First-principles data

## Fe5HfS6 [P-31m]
AM05 results
remark: not the ground state; doubtful: it includes the strain energy of another functional's geometry
energy of mixing from HfS and FeS in the P63/mmc structure: 43.70 meV/atom

## MgTe [Fm-3m], +4.5% biaxial strain in the (111) plane, other dimensions held
r2SCAN results
mean distance to the nearest neighbour: 3.062 Å
shortest distance from Mg to its first shell of neighbours: 3.062 Å
longest distance from Mg to its first shell of neighbours: 3.062 Å

## PtNi4 [I4/m]
SevenNet-0 (machine-learned potential) results
remark: without LO-TO splitting
top optical phonon: 230 cm-1

## CoFeSc3Mg [I4/mmm]
PET-OMat-S (machine-learned potential) results
shear modulus (Hill average): 38.55 GPa
Young's modulus (Hill average): 97.78 GPa
highest zone-centre vibration of the computed cell: 301.5 cm⁻¹
energy of mixing from MgSc3Co2 and MgSc3Fe2 in the P4/mmm structure: -9.456 meV/atom
Poisson's ratio (Hill average): 0.268
longitudinal speed of sound in a polycrystal: 5.375 km/s

## Mg2CaTe3 [Immm]
r2SCAN results
hole mass (harmonic mean over directions): 0.366 m_e

## Tl2Au2Se3S [Amm2], +2.4% uniaxial strain along [010], other dimensions held
PBEsol results
remark: without LO-TO splitting
top optical phonon: 304 cm-1

## GaIn4N5 [R-3m]
PBEsol results
elastic constant C33: 369.4 GPa
elastic constant C44: 98.79 GPa
Poisson's ratio (Hill average): 0.297
longitudinal speed of sound in a polycrystal: 6.014 km/s
transverse speed of sound in a polycrystal: 3.233 km/s
elastic Debye temperature: 470.5 K

## CaSrO2 [R-3m], -4.5% (11-20) biaxial strain
HSE06+BSE results
refractive index at 589 nm with excitons: 2.037

## CdMg5S2Se2Te2 [P1]
PBEsol results
bulk modulus: 47 GPa

## Al3GaSb3As [Pmm2], +1.5% (100) biaxial strain
PBE0-1/3 results
volume: 27.9 Å³/atom

## BaGa2SiSe6 [P1]
LDA results
energy of formation: -0.88 eV/atom

## SiH3I [Pmn2_1], P = 1.5 GPa
r²SCAN+D3(BJ) results
theoretical smallest direct gap: 3.278 eV

## AlTa [Cmmm]
LDA results
volume: 15.9 Å³/atom

## manganese aluminum germanide (MnAlGe) [I4mm], at the lattice parameters of MnAlSi
HSE06 results
theoretical band gap: 1.88 eV
experimental value: unstrained MnAlGe (P4/nmm): band gap = 0 eV (metallic, no gap)

## Mg2CaS3 [P-3m1]
OFR2 results
mean electron mass: 0.49 m_e

## SbAlPAs [Cc]
PBEsol results
lowest optical phonon at the zone centre (negative if imaginary): 62.03 cm⁻¹